Calculations on Zr5VC6 (space group P-3m1) with PET-OMat-S (machine-learned potential) yield a cell volume per atom of 12 Å3/atom. Calculations on Al3P2As (space group P-4m2) (under an applied pressure of 4 GPa) with PET-OMat-S+D3(BJ) (machine-learned potential) yield a cell volume per atom of 20 Å3/atom. With DFT-HSE06, we obtain for AlW4 (space group I4/m) a cell volume per atom of 16 Å3/atom. With optB88-vdW, we obtain for MoRuAg (space group I4mm) a cell volume per atom of 16 Å3/atom. With vdW-DF3-opt2, we obtain for Ca2SCl2 (space group P-3m1) a cell volume per atom of 25 Å3/atom. Calculations on Li7O2Cl3 (space group I4/mmm) (under an applied pressure of 3 GPa) with PET-OMat-S (machine-learned potential) yield a cell volume per atom of 12 Å3/atom. Calculations on TiMoCN (space group Pmm2) with MACE-MPA-0 (machine-learned potential) yield a cell volume per atom of 10 Å3/atom. Calculations on InAlZn2 (space group P4/mmm) with DFT-r2SCAN yield a cell volume per atom of 18 Å3/atom. With PET-MAD-S 1.6 (machine-learned potential), we obtain for HgAlTlSnBr4 (space group Cm) a cell volume per atom of 32 Å3/atom. With DFT-HSE06, we obtain for TaSi2C3 (space group Imm2) a cell volume per atom of 11 Å3/atom. With DFT-r2SCAN, we obtain for ScTi (space group P-3m1) (SL with (m, n) = (4, 4)) (remark: doubtful) a cell volume per atom of 21 Å3/atom. Calculations on Ca2HfOS3 (space group Immm) with DFT-r2SCAN yield a cell volume per atom of 21 Å3/atom. Calculations on Y2Se3 (space group P21/m) with r2SCAN+rVV10 yield a cell volume per atom of 29 Å3/atom. Calculations on VMoF6 (space group R-3) (+1.5% uniaxial strain along [11-20]) with DFT-HSE06 yield a cell volume per atom of 14 Å3/atom. Calculations on SrAl2Te4 (space group I422) ((001) plane strained biaxially by -0.75%) with rVV10 yield a cell volume per atom of 34 Å3/atom. With SCAN+rVV10, we obtain for Ta2AlC MAX phase (space group P63/mmc) (+1.2% biaxial strain in the (10-10) plane) a cell volume per atom of 14 Å3/atom. With DFT-HSE06, we obtain for MgCuAl4 (space group C2/m) a cell volume per atom of 16 Å3/atom. With DFT-r2SCAN, we obtain for Rb2NaInI4 (space group P2/m) ((100) plane strained biaxially by -1.5%) a cell volume per atom of 44 Å3/atom. With SOGGA, we obtain for HfPtPd2 (space group I4/mmm) a cell volume per atom of 15 Å3/atom. Calculations on SrMg5Te6 (space group C2/m) with DFT-r2SCAN yield a cell volume per atom of 28 Å3/atom. With PET-MAD-S 1.6 (machine-learned potential), we obtain for SnSi7 (space group P-43m) a cell volume per atom of 22 Å3/atom. Calculations on MoNi3 (space group Pmmm) with DFT-PBEsol yield a cell volume per atom of 12 Å3/atom. Experimentally, MoNi3 (Pmmn) has a volume of 11.90 Å³/atom (diffraction). With DFT-r2SCAN, we obtain for RbLiWO4 (space group I-4) a cell volume per atom of 19 Å3/atom. Calculations on Ti3MgN2 (space group P6_3/mmc) with DFT-HSE06 yield a cell volume per atom of 13 Å3/atom.